Computed values

| formula | space group | case | functional | remark | result | lab value |
|---|---|---|---|---|---|---|
| PtSi | F-43m | at 12 GPa | RPBE | - | V/N 18.7 Å3/atom | PtSi (Pnma) at ambient pressure: volume 14.95 Å³/atom (diffraction) |
| GeO₂ | R32 | - | LDA | - | theoretical band gap Eg 3.72 eV | GeO2 (rutile, P42/mnm): band gap 4.68 eV (10 K, optical absorption) |
| HfSnO₄ | P-4m2 | at 3 gigapascals | HSE06@PBE | - | theoretical smallest valence-to-conduction band gap at the same k-point 3.514 eV | - |
| Y₂Co₃Si₅ | C2/c | - | GGA-PBE | - | a-axis length 10.76 angstrom; cell parameter along the b axis 11.41 angstrom; c-axis lattice parameter 5.505 angstrom; β angle of the conventional unit cell 118.7 deg | - |
| fluorite-type LaH₂ | Fm-3m | - | PBE+D3(BJ) | without LO-TO splitting | top zone-centre optical mode 969 1/cm | - |
| GeBi₂S₂Te₂ | - | 2D slab, +3.2% in-plane uniaxial strain perpendicular to the shortest lattice vector | PET-OMat-S (machine-learned potential) | without LO-TO splitting | top zone-centre optical mode 214 1/cm | - |
| purple plague (AuAl₂) | - | - | GGA-PBEsol | - | mean density of states in a window of roughly ±0.2 eV centred on EF 0.301 states/eV per atom; average vF 10.96 10⁵ m/s; melting temperature Tm 1209 K | melting point 1333 K |
| NiPt | R-3m | - | GGA-PBE | - | formation energy -0.06 eV/atom | NiPt (P4/mmm): formation enthalpy -19 kJ/mol (298 K, calorimetry) |
| Sc₅GaN₆ | P-3m1 | - | r²SCAN | - | lowest optical phonon frequency at Γ (imaginary shown as negative) 91.91 1/cm | - |
| Cs₂PdI₆ | I4/mmm | - | GGA-PBE | - | lowest optical phonon frequency at Γ (imaginary shown as negative) -30.78 1/cm | - |
| SnPtSe₄ | - | 2D slab, -1.2% in-plane uniaxial strain perpendicular to the shortest lattice vector | PET-OMAD-S+D3(BJ) (machine-learned potential) | - | lowest optical phonon frequency at Γ (imaginary shown as negative) 74.79 1/cm | - |
| LiNO₃ | R-3c | uniaxially strained by -0.5% along [11-20] | GGA-PBEsol | - | low-frequency dielectric constant 6.9 | - |
| Hf5Al2C3 | R-3m | on the lattice of Ti5Al2C3 | GGA-PBEsol | - | mean density of states in a window of roughly ±0.2 eV centred on EF 0.307 states/eV per atom | - |
| 4H-SiC | - | - | HSE06@PBE | - | theoretical smallest valence-to-conduction band gap at the same k-point 4.431 eV | SiC (3C, F-43m): smallest direct gap 6.0 eV (298 K) |
| TaIrO4 | P21/c | at 10 GPa | HSE06@PBE | - | theoretical smallest valence-to-conduction band gap at the same k-point 2.052 eV | - |
| ordered Sn₁.₅Ge₀.₅SiN₄ | Pm | biaxially strained by +1.5% in the (100) plane, cell otherwise fixed | revPBE+D3(BJ) | - | CBM effective mass 0.22 mₑ | - |
| wurtzite GaP | P63mc | - | GW (G₀W₀@LDA) | - | theoretical band gap Eg 1.97 eV | GaP (wurtzite, P63mc): band gap 2.13 eV (nanostructure, 4 K) |
| MgAg₂GeTe₄ | I-4 | biaxially strained by -0.8% in the (001) plane | HSE06@PBE | doubtful: the step to a band edge, which was taken from another method's bands, may not hold here | theoretical band gap Eg 1.00 eV | - |
| ordered W₀.₅Mo₀.₅Se₃ | P2₁ | - | LDA | - | mean density of states in a window of roughly ±0.4 eV centred on EF 0.422 states/eV per atom | - |
| Ta2W2S5Se3 | Cm | +1.5% biaxial strain in the (100) plane | PBE+D3(BJ) | - | a-axis length 25.07 angstrom; cell parameter along the b axis 3.330 angstrom; c-axis lattice parameter 5.765 angstrom; theoretical density 7.981 g/cm^3; average nearest-neighbor distance ⟨dNN⟩ 2.462 angstrom; d_min(Ta–first shell) 2.454 angstrom | - |
| Ge₂Sc₂Te₅ | Cm | - | r²SCAN | doubtful | CBM effective mass 0.83 mₑ | - |
| Ga2GeSiO7 | Cm | - | GGA-PBE | - | theoretical density 4.634 g/cm^3; average nearest-neighbor distance ⟨dNN⟩ 1.729 angstrom; a-axis length 6.584 angstrom; cell parameter along the b axis 8.118 angstrom; c-axis lattice parameter 4.996 angstrom; β angle of the conventional unit cell 109.1 deg | - |
| InBr | - | 2D slab | LDA | - | electron affinity (EA) 2.68 eV | - |
| BaSnTi₂O₆ | Amm2 | - | GGA-PBEsol | - | formation energy -2.78 eV/atom | - |
| Hf₃W₃Ti₂C₄ | P3m1 | - | SevenNet-l3i5 (machine-learned potential) | - | formation energy -0.22 eV/atom | - |
| Nb₆PtAu | Pm-3 | biaxially strained by -2.4% in the (001) plane, cell otherwise fixed | rSCAN | - | mean density of states in a window of roughly ±0.2 eV centred on EF 1.115 states/eV per atom | - |
| SrCaAsI | Pmm2 | biaxially strained by +1% in the (001) plane | r²SCAN | - | longest Ca–X distance (X = first-shell neighbor) 2.800 angstrom | - |
| Ba2TaRuO6 | P4/mmm | -1% uniaxial strain along [100] | r²SCAN | - | magnetization M 0.11 μB/atom | - |
| Mo₃VS₈ | P-6m2 | - | GGA-PBEsol | - | magnetization M 0.06 μB/atom | - |
| ordered Zr₁.₅Ti₀.₅O₃S | Pm | - | GGA-PBE | - | formation energy -2.76 eV/atom | - |
| ordered Sn₀.₅Ge₀.₂₅Si₀.₂₅ | R3m | uniaxially strained by -2% along [0001] | GFN1-xTB (tight binding) | - | V/N 27.6 Å3/atom | - |
| pyrophanite (MnTiO₃) | - | - | RPBE | - | direction-averaged hole mass mh (harmonic mean) 2.677 mₑ; maximum atom-resolved spin moment 4.314 Bohr magnetons | ordered moment 4.55 μB (trigonal, for Mn, 4.2 K) |